First-principles data

[MACE-MPA-0 (machine-learned potential)] GaIn₂HgMg₂ (Pm, No. 6): K_0 = 38 GPa
[rev-vdW-DF2] ordered MoSe₀.₅Te₁.₅ (P3m1, No. 156), +1.2% biaxial strain in the (0001) plane: V/N = 24.5 Å^3/atom
[DFT-r2SCAN] Ta3Nb3CN2 (P3m1): DOS within ~0.2 eV of E_F = 0.359 states/eV per atom
[DFT-PBEsol] hcp Co (P63/mmc): net magnetization = 1.56 Bohr magnetons per atom; vs measured: saturation moment per atom 1.7 μB (hcp)
[DFT-PBEsol] Pt3Cd3Ga2 (Pmm2): DOS within ~0.2 eV of E_F = 0.325 states/eV per atom
[PET-MAD-S 1.6 (machine-learned potential)] BaCaHfZrO6 (Pmmm), at 9 GPa: V/N = 13.5 Å^3/atom
[B3LYP] rock-salt YN, +1.6% uniaxial strain along [110], other dimensions held: calculated direct band gap = 2.066 eV; vs measured: unstrained YN (Fm-3m): smallest direct gap 1.45 eV (powder, optical absorption edge)
[SevenNet-0 (machine-learned potential)] ordered Al₀.₅In₀.₅N (P3m1, No. 156): V/N = 13.3 Å^3/atom
[DFT-PBEsol] monoclinic TaLaO₄, +0.75% uniaxial strain along [100]: energy relative to the unstrained structure = 0.270 meV/atom, σ_uniaxial (tensile > 0) = 1.115 GPa
[HSE06@PBE] PbZrO2Se (P4/mmm), at 10 GPa: calculated direct band gap = 1.249 eV
[DFT-PBE] WMo (Cmmm), -1.5% biaxial strain in the (010) plane: lowest optical phonon frequency at Γ (imaginary shown as negative) = 153.3 cm^-1
[DFT-PBEsol] SmOCl (P4/nmm), -0.8% biaxial strain in the (110) plane: V/N = 17.0 Å^3/atom; vs measured: unstrained SmOCl (P4/nmm): volume 17.76 Å³/atom (diffraction)